Task: estimate the rev-vdW-DF2 result for Sb substituting for Se (site 4 of 5) in HfTi4Se10 [P-3m1] (3.33% Sb).
Answer: electronic DOS in a window of about ±0.4 eV centered on the Fermi energy 0.362 states/eV per atom

Q: What does PET-OMat-S (machine-learned potential) give for a neutral In-on-Ga antisite in InGaPAs [C222] (under -2.4% of biaxial strain in the (110) plane (on the ordered crystal's own axes), 32-atom cell, from the pure elements)?
A: The formation enthalpy is 0.37 eV.

In the lab, bulk GeO2 (hexagonal, quartz type, P3121) shows a band gap of 6.6 eV.
Q: What does PBE give for the (0001) surface of α-quartz GeO2 [P3121] (5.7 Å film)?
A: The calculated lowest direct bandgap is 2.248 eV.

Experimentally, Fe (bcc, Im-3m) has a work function of 4.81 eV (single crystal, (111) face, photoemission).
Task: estimate the PBE result for the (111) face of iron (Fe) [Fm$\bar{3}$m] (film thickness 15.7 Å) (remark: doubtful).
Answer: E$_{vac}$ − E$_F$ 5.13 eV

Experimentally, Bi2S3 (Pnma) has a volume of 24.91 Å³/atom (diffraction).
Task: estimate the PBEsol result for bismuthinite (Bi2S3) [Pnma].
Answer: volume per atom 24.3 Å3/atom

Measurements on bulk MgGeO3 (Pbca) find an optical gap of 5.68 eV (polycrystal, 295 K, diffuse reflectance).
Q: What does LDA give for the (11-20) surface of ilmenite-type MgGeO3 [R-3] (5.0 Å film)?
A: The calculated energy gap is 2.57 eV.

Task: estimate the SevenNet-l3i5 (machine-learned potential) result for a neutral In vacancy (V$_{\mathrm{In}}$) (site 2 of 2) in In$_2$GaSb$_3$ [P3m1] (pure-element reservoirs, 24-atom supercell).
Answer: formation enthalpy 1.03 eV

Q: What does PBEsol give for ordered Hf$_{0.5}$Zr$_{0.5}$SnO$_4$ [Pmm2] (remark: doubtful: two programs disagree under PBEsol)?
A: The orientationally averaged effective hole mass (harmonic average) is 4.514 m_e.

Task: estimate the PBE+D3(BJ) result for Bi2Sb2Se3Te3 [Cm].
Answer: volume per atom 29.8 Å3/atom

Task: estimate the WC result for Ta replacing Nb (Ta$_{\mathrm{Nb}}$) (next to 1 C and 5 N) in Nb$_3$CN$_2$ [I4/mmm] (16.7% Ta substitution) (remark: doubtful).
Answer: electronic DOS in a window of about ±0.4 eV centered on the Fermi energy 0.463 states/eV per atom

Q: What does PBEsol give for MoSi2C3 [P3m1]?
A: The ΔE$_f$ is 0.03 eV/atom.

As measured, LiGaTe2 (I-42d) has a band gap of 2.41 eV (chalcopyrite, single crystal, 298 K).
Task: estimate the HSEsol result for chalcopyrite LiGaTe2 [I-42d].
Answer: calculated lowest direct bandgap 2.291 eV

In experiments on undoped WMoS4 (alloy, P63/mmc), the band gap is 1.4 eV (photoluminescence at ambient conditions).
Task: estimate the LDA (VWN) result for V substituting for Mo in WMoS4 [P-6m2] (25% V).
Answer: calculated largest energy gap near the Fermi level 0.629 eV and calculated energy separation between the highest filled and lowest empty states 0.000 eV

Q: What does PBE give for the (11$\bar{2}$0) face of MoSiC$_2$ [P6$_3$mc] (film thickness 4.7 Å)?
A: The E$_{vac}$ − E$_F$ is 4.60 eV.

Task: estimate the HSE06 result for a freestanding sheet of hafnium disulfide (HfS$_2$).
Answer: IP 6.91 eV

Task: estimate the optB86b-vdW result for the (010) surface of TiPtSi2 [Pmc21] (19.9 Å film) (remark: doubtful: it includes the strain energy of another functional's geometry).
Answer: surface formation energy 1.83 J m-2